DFT results

## trigonal MgSiN₂ [#156], in the unit cell of MgGeN₂
LDA results
calculated direct gap Eg,dir: 1.301 eV
lab value: MgSiN2 (Pna21): smallest direct gap = 6.35 eV (film, optical transmittance)

## wurtzite-stannite MgCu₂SiS₄
r²SCAN0 results
calculated direct gap Eg,dir: 4.084 eV
lab value: band gap = 3.2 eV (orthorhombic)

## wurtzite-stannite Cu₂CdSiSe₄, +2% [100] uniaxial strain, lateral dimensions fixed
DD-PBE0 results
calculated direct gap Eg,dir: 1.227 eV

## monoclinic SrV₂O₆ [#12], in the unit cell of CaV₂O₆
HSE06 results
calculated direct gap Eg,dir: 4.573 eV

## rock-salt SrO [Fm-3m]
HSE06 results
calculated direct gap Eg,dir: 4.863 eV
lab value: smallest direct gap = 5.79 eV (NaCl type, single crystal, 2 K, direct gap at X point)

## B2CS [I-42d]
PBEsol results
calculated direct gap Eg,dir: 1.172 eV

## rhombohedral GaAl₆As₅P₂ [#160]
HSE06 results
calculated direct gap Eg,dir: 2.433 eV

## tetragonal ordered CaS₀.₅Se₀.₅ [#123], +1.5% biaxial strain parallel to (001), zero out-of-plane strain
HSE06 results
calculated direct gap Eg,dir: 3.276 eV

## monoclinic PS [#15], pressurized to 4 GPa
HSE06+D3 results
calculated direct gap Eg,dir: 2.540 eV

## tetragonal Ga₂AlBP₄ [#111], in the unit cell of Ga₂AlBAs₄
B3PW91 results
calculated direct gap Eg,dir: 2.401 eV

## cubic ScPdAs [#216]
r2SCAN results
calculated direct gap Eg,dir: 0.915 eV

## orthorhombic Al₃GaSb₂Bi₂ [#42], -3% [010] uniaxial strain, lateral dimensions fixed
HSE06 results
calculated direct gap Eg,dir: 0.796 eV
E(ε) − E(0): 8.595 meV/atom
uniaxial stress (+ tensile, − compressive): -3.075 GPa

## hexagonal BaNiO₃ [#186], ε_[112̄0] = -3%, uniaxial
HSE06 results
calculated direct gap Eg,dir: 3.087 eV

## hexagonal BCl₃ [#176], pressurized to 4 GPa
HSE06+D3 results
calculated direct gap Eg,dir: 6.014 eV

## orthorhombic SrS₂ [#71]
HSE06 results
calculated direct gap Eg,dir: 2.779 eV

## GaAl3PAs3 [Amm2], +3% biaxial strain in the (001) plane
HSE06 results
calculated direct gap Eg,dir: 1.630 eV

## trigonal HgZn₅Se₂Te₄ [#156]
HSE06 results
calculated direct gap Eg,dir: 1.212 eV

## rhombohedral K₅H₄F [#166], shear strain of +1.2% between the [0001] and [112̄0] directions
r²SCAN0 results
calculated direct gap Eg,dir: 5.735 eV

## tetragonal Al₂Se₅ [#87], +2% [100] uniaxial strain, lateral dimensions fixed
evGW0@r²SCAN results
calculated direct gap Eg,dir: 2.884 eV

## monoclinic CsRbLi₄Br₆ [#12], in the unit cell of CsRbLi₄Cl₆
DD-RSH-CAM results
calculated direct gap Eg,dir: 7.510 eV

## monoclinic SrSb₂O₄ [#12]
vdW-DF-C09 results
remark: doubtful: it relaxed to a cell whose proportions differ from the given one's by over 8%
calculated direct gap Eg,dir: 2.702 eV

## hexagonal K₃As [#194]
GW (G0W0@PBE) results
calculated direct gap Eg,dir: 0.503 eV

## antiperovskite Ca₃SnO
B1WC results
calculated direct gap Eg,dir: 0.581 eV

## LaBiO2Se [P21/m], -3% uniaxial strain along [001]
r2SCAN results
calculated direct gap Eg,dir: 2.900 eV

## cubic Fr₂KScI₆ [#225], in the unit cell of Fr₂KYI₆
HSE06 results
calculated direct gap Eg,dir: 3.546 eV

## BeZn4S4Se [R3m]
HSE06 results
calculated direct gap Eg,dir: 3.027 eV

## In4AlAs4Sb [R3m]
HSE06 results
calculated direct gap Eg,dir: 0.520 eV
harmonic mean of the directional hole effective masses: 0.098 m0

## trigonal Be₄CdZn₃Se₈ [#156]
rSCAN results
calculated direct gap Eg,dir: 2.058 eV

## Mg3HgS2Te2 [P3m1]
HSE06 results
calculated direct gap Eg,dir: 1.305 eV
harmonic mean of the directional hole effective masses: 0.299 m0

## rhombohedral Al₃B₂As₅ [#160], (101̄0) biaxial strain, ε = +1.2%
LDA results
calculated direct gap Eg,dir: 0.516 eV

## monoclinic K₂GeBr₄ [#12], (001) biaxial strain, ε = -1%
r²SCAN+D3(BJ) results
calculated direct gap Eg,dir: 2.894 eV

## tetragonal Ba₄AsBiO [#107]
HSE06 results
calculated direct gap Eg,dir: 1.168 eV
harmonic mean of the directional hole effective masses: 0.299 m0